Be5MgS4Te2 [No. 156] / GGA-PBEsol / calculated Eg: 1.4 eV
Sr2GeSiN4 [No. 82] / BLYP+D3(BJ) / calculated Eg: 3.6 eV
AuCd [No. 166], keeping the AuAg lattice / HSE / calculated Eg: 0.0 eV
2H-YCuO2 [No. 194] / rSCAN / calculated Eg: 3.0 eV [expt.: YCuO2 (phase not stated): optical gap 3.5 eV]
Y2Se3 [Fddd] / SOGGA11 / calculated Eg: 1.6 eV
corundum-type indium(III) sulfide / DFT-LDA / calculated Eg: 0.5 eV [expt.: In2S3 (β, I41/amd): band gap 2.0 eV (direct)]
Ge2SSe3 [No. 8], (001) plane strained biaxially by -2.4% / r2SCANh / calculated Eg: 1.9 eV
La4Ga2Si3Ge3 [No. 5] / HISS / calculated Eg: 0.0 eV
Na2PdH6 [No. 225], +3% uniaxial strain parallel to [001] / HSE / calculated Eg: 3.7 eV
ZrPtGe [No. 216], under 6 GPa pressure / r²SCAN / calculated Eg: 1.4 eV
Au2NiIn [No. 119], keeping the Au2AgIn lattice / HSE / calculated Eg: 0.0 eV
CaIrCu [No. 74], keeping the CaIrPd lattice / GGA-PBEsol / calculated Eg: 0.0 eV
ilmenite-type magnesium metagermanate, +0.5% uniaxial strain parallel to [0001] / ωB97X / calculated Eg: 11.1 eV [expt.: unstrained MgGeO3 (Pbca): optical gap 5.68 eV (polycrystal, 295 K, diffuse reflectance)]
CsPdBr3 [No. 12], (100) plane strained biaxially by +3% / r2SCAN+D3(BJ)-ATM / calculated Eg: 1.5 eV
Cr6AlGe [No. 200] / GGA-PBEsol / calculated Eg: 0.0 eV
MgLaNi2Sb2 [No. 164] / r²SCAN / calculated Eg: 0.0 eV